BaSr5Ni2O8 (C2) by DFT (r2SCAN) -> atomic volume 16 Å^3/atom
BeHg2Zn2Te5 (R3m) by PBE0-1/3 -> atomic volume 30 Å^3/atom
Mg2Ru2P (P4/mbm) by DFT-PBEsol -> atomic volume 16 Å^3/atom
ordered AlP0.8Sb0.2 (R3m), (0001) plane strained biaxially by +1% by DFT (r2SCAN) -> atomic volume 22 Å^3/atom
Ag3NbS2TeSe (Cm), (001) plane strained biaxially by +2% by vdW-DF3-opt1 -> atomic volume 29 Å^3/atom
RuCu2Al3 (P-3m1) by HSE03+SOC -> atomic volume 13 Å^3/atom
InBY4Sb6 (Cm) by DFT (r2SCAN) -> atomic volume 33 Å^3/atom
Mo2TiC3 (I4/mmm) by DFT (r2SCAN) -> atomic volume 10 Å^3/atom
ordered MgSe0.4Te0.6 (R3m) by HISS -> atomic volume 30 Å^3/atom
tetragonal SiS2 (I-42d), (110) plane strained biaxially by +0.8% by DFT (r2SCAN) -> atomic volume 22 Å^3/atom; vs expt.: unstrained SiS2 (I-42d): volume = 21.34 Å³/atom (diffraction)
rock-salt HfC (Fm-3m) by rMS-RPBEl -> atomic volume 12 Å^3/atom
wurtzite ZnSe (P63mc) by DFT-PBEsol -> atomic volume 22 Å^3/atom; vs expt.: volume = 22.39 Å³/atom (diffraction)